Crystal, Symmetry, System, Functional, Remark, Result, lab value
nickel hydride Ni2H, R-3m, under uniaxial strain of +1% in the [0001] direction, PBE, -, volume 8.0 Å³ per atom, -
monoclinic WP2, -, under biaxial strain of -1.5% in the (001) plane, PBEsol, -, calculated band gap 0.00 eV, "unstrained WP2 (Cmc21): band gap = 0 eV (a metal, no gap)"
Sr2LaRuO6, R-3, -, PW91, not the ground state, volume 15.1 Å³ per atom, -
In2SbBr, -, "sheet, on the lattice of In2SbCl", RPBE, -, ionization potential 4.40 eV, -
W2Sn2S5Se3, Cm, -, revTPSS, "doubtful: the average over energy may be far from the value at the Fermi level itself, and can even change the other way", density of states within about 0.4 eV of the Fermi level 0.358 states/eV per atom, -
Al3P2As, Cc, -, PBE0, -, calculated band gap 2.90 eV, -
intermetallic Fe2CoNi, P4/mmm, -, EAM (force field), without LO-TO splitting, top optical phonon 301 cm⁻¹, -
demicheleite-(Br) (BiSBr), Pnma, +2% biaxial (010) strain at constant perpendicular cell length, r²SCAN+D4, doubtful, hole mass (harmonic mean over directions) 1.398 m_e, -
ordered Sn0.2Si0.3Ge0.5, I-4m2, under biaxial strain of -1.2% in the (001) plane, GFN1-xTB (tight binding), -, "energy relative to the unstrained cell 2.141 meV/atom; mean in-plane stress, positive in tension -1.169 GPa", -
AuCu3-type YSn3, Pm-3m, -, PBE, -, bulk modulus 57 GPa, -
strontium tungsten oxide SrWO4, I41/a, at p = 6 GPa, HSE06@PBE, -, calculated band gap 6.35 eV, -
intermetallic Mn2Co3Ni3, Pmm2, +6.75% shear deformation between [100] and [001], PBEsol, -, net moment 0.86 μB per atom, -